Computed values

DFT (r2SCAN) run on InGa3Al3Sb7 in Imm2, neutral Ga vacancy (site 3 of 3), 28-atom cell finished: mean outward shift of the defect site's first shell of neighbours = -0.180 Å, largest shift of a host atom = 0.213 Å
PET-OMAD-S (machine-learned potential) run on MoWOsTe4 in P-1 finished: volume = 25 Å³ per atom
DFT-PBEsol run on Ba2Mg3Al in No. 166, Pb_Al, 1/4 substitution finished: substitution energy = -1.0 eV
r2SCAN+SOC run on ScZr3Ru4 in R-3m, (10-10) surface, 6.6 Å film finished: work function = 3.5 eV
DFT-PBEsol run on NbNiAl2 in No. 123, Cd_Al, 1/16 substitution finished: density of states within about 0.4 eV of the Fermi level = 0.417 states/eV per atom
DFT (r2SCAN) run on copper(II) hexafluorozirconate (CuZrF6) in No. 12, (001) face, 8.3 Å slab finished: electron affinity = 7.2 eV
BLYP run on Ba3NiO4 in R-3c, Cu substituting for Ni, 1 in 4 (remark: doubtful) finished: calculated widest gap near the Fermi level = 1.214 eV
DFT (LDA) run on In4GaP2Sb3 in No. 1, Al_In (site 1 of 4), 1/16 substitution (remark: doubtful: it includes the strain energy of another functional's geometry) finished: substitution energy = -0.4 eV
hybrid DFT (HSE06) run on Ag2HgGeS3Te in Cm, Cl substituting for Te, 1 in 4 finished: calculated widest gap near the Fermi level = 0.672 eV, calculated gap between filled and empty levels = 0.000 eV
hybrid DFT (HSE06) run on PdAl2 in Fm-3m, Co substituting for Al, 1 in 16 finished: density of states within about 0.4 eV of the Fermi level = 0.337 states/eV per atom, spin polarisation near the Fermi level = -0.35 %, net spin moment of the cell = 2.216 μB, largest spin moment on one atom = 2.115 μB
PET-OMAD-S+D3(BJ) (machine-learned potential) run on wurtzite zinc telluride, Sn_Te, 1/18 substitution finished: substitution energy = 2.5 eV
DFT (r2SCAN) run on Cs2MgI4 in I4/mmm finished: lattice constant a = 5.879 Å, lattice constant c = 18.94 Å
MS-PBEl run on Hf3N2 in No. 167, (10-11) face, 4.6 Å slab finished: work function = 2.9 eV
hybrid DFT (HSE06) run on KTeOF3 in P21, V substituting for Te, 1 in 4 finished: calculated gap between filled and empty levels = 4.290 eV, net spin moment of the cell = 1 μB, largest spin moment on one atom = 0.783 μB
rVV10 run on ZrSnS4 in No. 12, sheet, layer count 2 finished: mean electron effective mass = 0.63 electron masses
DFT-PBEsol run on Zr2Fe3Ni in No. 166, neutral Fe_Zr, 24 atoms/cell (remark: not the ground state) finished: mean outward shift of the defect site's first shell of neighbours = -0.047 Å, largest shift of a host atom = 0.207 Å
mBJ run on Ga4AlN5 in Imm2, B substituting for Ga (site 2 of 2), 5% B finished: calculated widest gap near the Fermi level = 3.359 eV, calculated gap between filled and empty levels = 3.359 eV [measured: Al0.2Ga0.8N (alloy, P63mc): band gap 3.81 eV (film, photoluminescence peak)]
hybrid DFT (HSE06) run on MnCoNi2 in No. 139, (100) face, 5.2 Å slab finished: work function = 4.3 eV
hybrid DFT (HSE06) run on monoclinic Nb6C5 in No. 12, Na_Nb (site 1 of 2), 1/18 substitution finished: density of states within about 0.4 eV of the Fermi level = 0.233 states/eV per atom
PET-OMAD-S (machine-learned potential) run on MgAg3Ga3 in No. 166 finished: lowest optical phonon at the zone centre (negative if imaginary) = 23.26 cm⁻¹
DFT (r2SCAN) run on CaLa2RhO6 in R-3 finished: volume = 14 Å³ per atom
r2SCAN+D4 run on Ga4Al6P5Sb5 in No. 1, neutral Va_Sb (site 3 of 5), 40 atoms/cell finished: calculated gap between filled and empty levels = 0.000 eV
optB88-vdW run on MgCu2In in No. 194, Ag_Cu, 1/12 substitution (remark: doubtful: it includes the strain energy of another functional's geometry) finished: substitution energy = 0.0 eV
DFT (LDA) run on IrRh6Co7 in P3m1 finished: density of states within about 0.4 eV of the Fermi level = 1.345 states/eV per atom, spin polarisation near the Fermi level = -1.68 %, largest spin moment on one atom = 1.643 μB